First-principles data

indium aluminum antimonide (InAl₂Sb₃) (I-4m2, No. 119), (100) surface plane, 4.4 Å film; GGA-PBEsol; calculated min. direct gap: 1.173 eV
barium telluride (BaTe), slab model of the (110) surface, about 10 Å thick, with Ca for the outermost Ba; PW91; calculated min. direct gap: 1.783 eV
magnesium cadmium zinc telluride (MgCdZnTe₃) (P6₃mc, No. 186); GGA-PBEsol; calculated min. direct gap: 0.963 eV
scandium indium nitride (ScInN₂) (P4/mmm, No. 123); HSE; calculated min. direct gap: 2.081 eV
In2GaAl2P5 (Cm), (010) surface, 4.0 Å film; GGA-PBEsol; calculated min. direct gap: 2.124 eV
wurtzite CdTe (P63mc), (10-10) surface, 4.0 Å film; HSE03; calculated min. direct gap: 2.380 eV; vs observed: CdTe (wurtzite, P63mc): band gap = 1.53 eV (nanostructure, micro-photoluminescence)
barium platinum hydride (Ba₂PtH₆) (Cmce, No. 64), (110) surface plane, 8.2 Å film; HSE; calculated min. direct gap: 3.017 eV
ScSbSeTe₂ (R3m, No. 160), free-standing 2D crystal, 1 layer; PBE+D3(BJ); calculated min. direct gap: 0.921 eV